Computed values

Crystal  Space group  Functional  Remark  E_form [eV per atom]  expt.
Ba5Mg4In4  C2/m  r2SCAN meta-GGA  -  -0.4  -
Al3Co2Ti  P4/mmm  r2SCAN meta-GGA  -  -0.5  -
La2PTe  Pmmn  GGA-PBEsol  -  -1.6  -
Ir5Zn3Cr  Imm2  SevenNet-0 (machine-learned potential)  -  -0.1  -
GaIn2AlSe2S2  Cm  PET-MAD-S 1.6+D3(BJ) (machine-learned potential)  -  -0.7  -
CuNi3Al6  Amm2  OFR2  -  -0.4  -
InPd4Sc2Y  R-3m  GGA-PBEsol  -  -0.8  -
Mg4PtSi2  R-3m  GGA-PBEsol  -  -0.3  -
GaIn3Fe2Se8  C2  GGA-PBEsol  -  -0.4  -
VTa4S8  Cm  GGA-PBEsol  -  -1.0  -
inverse perovskite Ba3GeO  Pnma  GGA-PBEsol  -  -1.4  -
Ti2NbVO8  Imm2  r2SCAN meta-GGA  -  -3.1  -
Sc3Cu2Ga9  Immm  GGA-PBEsol  -  -0.5  -
ordered Nb3In0.5Ga0.5  Pm-3  HSE06 hybrid DFT  doubtful: it includes the strain energy of another functional's geometry  -0.1  -
Cu2GeS3  Imm2  r2SCAN meta-GGA  -  -0.4  Cu2GeS3 (Cc): formation enthalpy = -213.7 kJ/mol (298 K, EMF with Cu4RbCl3I2 solid electrolyte)
NiMo4Ta5  P4/mmm  HSE06 hybrid DFT  doubtful: it includes the strain energy of another functional's geometry  -0.2  -
HgTlLiTe2  C2/m  GGA-PBEsol  -  -0.4  -
RhIr4Mo5  P4/mmm  HSE06 hybrid DFT  doubtful: it includes the strain energy of another functional's geometry  -0.3  -
RuSrBa2Sb2O6  P-3m1  SCAN  doubtful: it includes the strain energy of another functional's geometry  -1.9  -
InCsF3  R-3  r2SCAN meta-GGA  -  -2.7  -
CuScSrTe3  Cmcm  HSE06 hybrid DFT  -  -1.3  -
SnPd6Ca2  P-3m1  GGA-PBEsol  -  -0.6  -
MoOI3Cl  Cm  DFT-LDA  -  -1.4  -
NbSc2B6  P6/mmm  r²SCAN+rVV10  doubtful: it includes the strain energy of another functional's geometry  -1.0  -
Cu2SiTe3  Cc  MACE-MPA-0 (machine-learned potential)  -  -0.1  -
In7Mg2  P-31m  r2SCAN meta-GGA  -  -0.1  -
BiSbSe2Te  P2_1/m  PET-MAD-S 1.6 (machine-learned potential)  doubtful: it includes the strain energy of another functional's geometry  -0.3  -
CoPS  Pmn2_1  r²SCAN+rVV10  -  -0.7  -
Y2OI2  C2/m  r²SCAN+D3(BJ)  -  -2.4  -
Ca6SnGeO2  Pmma  GAM  doubtful: it includes the strain energy of another functional's geometry  -1.2  -
ordered Hf0.8Zr0.2C  I4/m  PET-OMat-S (machine-learned potential)  -  -1.0  -
YbLaO3  Pnma  r2SCAN meta-GGA  doubtful  -3.5  -